Simulation summary

| formula | symmetry | case | theory | remark | result | lab value |
|---|---|---|---|---|---|---|
| rutile titania(110) | - | 6.5 Å thick layer | PBEsol | - | surface energy 0.43 J/m² | TiO2 (rutile, P42/mnm): mean surface energy = 2.2 J/m² (surface enthalpy) |
| SrBa3Li2Na2H12 | P-4m2 | - | LDA | - | calculated widest gap near the Fermi level 1.540 eV; calculated gap between filled and empty levels 1.540 eV | - |
| purple gold (AuAl2) | - | neutral aluminum self-interstitial, supercell size: 24 atoms | PBE | - | density of states within about 0.4 eV of the Fermi level 0.246 states/eV per atom | - |
| wurtzite aluminium nitride | - | - | PBE | - | static dielectric constant 8.7 | static permittivity = 8.5 (wurtzite, approximate) |
| TiHf2Se6 | P-3m1 | niobium replacing titanium, 1 of 4 replaced | PBE+D3(BJ) | - | lattice constant a 3.641 Å; lattice constant c 18.07 Å; mean distance from the doped site to its 6 nearest neighbours 2.614 Å; change in volume per atom 0.189 % | - |
| BN | - | (10-10) film, about 9 Å thick | WC | - | electron affinity 2.70 eV | - |
| hexagonal La2O3 | P-3m1 | (10-11) surface, 11.8 Å film | HSE06@PBE | - | calculated smallest direct gap 2.299 eV | La2O3 (C-form, Ia-3): optical gap = 5.6 eV (film, onset of strong absorption, UV absorption edge) |
| GeSi2C3 | P3m1 | - | PBE0 | - | calculated widest gap near the Fermi level 3.544 eV; calculated gap between filled and empty levels 3.544 eV | - |
| rutile-type calcium dibromide(001) | - | 6.6 Å thick layer | PBEsol+D3 | - | ionization energy 6.19 eV | - |
| WHfN2(11-20) | P-6m2 | 4.4 Å thick layer | PBEsol | - | work function 3.70 eV | - |
| WSnS2Se2 | - | two-dimensional (2D) nanosheet | optB86b-vdW | - | work function 5.85 eV | - |
| NbTaN2(11-20) | P-6m2 | 10.3 Å thick layer | PBEsol | - | mean distance to the nearest neighbour 2.115 Å; distance between the film's outermost nuclei 8.821 Å; shortest distance between two atoms 2.001 Å | - |
| magnesia(110) | F-43m | 4.9 Å thick layer | HSE06@PBE | - | calculated band gap 4.03 eV | bulk MgO (Fm-3m): band gap = 7.8 eV |
| NbAu3Se2S2 | Cmm2 | - | PBE | - | mean distance from S to its 4 nearest neighbours 2.474 Å | - |
| NiPtFe | P3m1 | at a (0001) biaxial strain of -1% | PBE | - | density of states within about 0.4 eV of the Fermi level 0.950 states/eV per atom; spin polarisation near the Fermi level -52.77 %; largest spin moment on one atom 2.807 μB | - |
| GeSi11 | Cm | neutral Si vacancy (site 3 of 11), 36-atom cell | PBE | doubtful: the moment doesn't fit the electron count, so bands are partly filled on this k-mesh | net spin moment of the cell 0.500 μB; largest spin moment on one atom 0.234 μB | - |